{"formula": "Co4HfZrSi4", "sg": "C2/m", "xc": "PET-OMat-S (machine-learned potential)", "volume [Å3/atom]": 13.5}
{"formula": "Cd5STe4", "sg": "R3m", "xc": "GGA-PBE", "volume [Å3/atom]": 34.1}
{"formula": "tetragonal Pt2Si", "case": "+1.6% (110) biaxial strain", "xc": "PET-MAD-S 1.6 (machine-learned potential)", "remark": "doubtful", "volume [Å3/atom]": 15.7, "observed": "unstrained Pt2Si (I4/mmm): volume = 15.49 Å³/atom (diffraction)"}
{"formula": "alpha-Si3N4", "sg": "P31c", "case": "+1% biaxial strain in the (11-20) plane", "xc": "GGA-PBEsol", "volume [Å3/atom]": 10.7, "observed": "unstrained Si3N4 (P31c): volume = 10.49 Å³/atom (diffraction)"}
{"formula": "Al5P2As3", "sg": "I-4m2", "case": "uniaxial [100] strain of -2%", "xc": "GGA-PBEsol", "volume [Å3/atom]": 21.7}
{"formula": "FeNi3", "sg": "Pmmm", "xc": "EAM (force field)", "volume [Å3/atom]": 11.1, "observed": "FeNi3 (Pm-3m): volume = 11.14 Å³/atom (diffraction)"}
{"formula": "Na4Sb3Br3", "sg": "Cm", "xc": "GGA-PBEsol", "volume [Å3/atom]": 33.3}
{"formula": "VMoS5", "sg": "I4mm", "case": "at 4 GPa", "xc": "GGA-PBE", "volume [Å3/atom]": 28.3}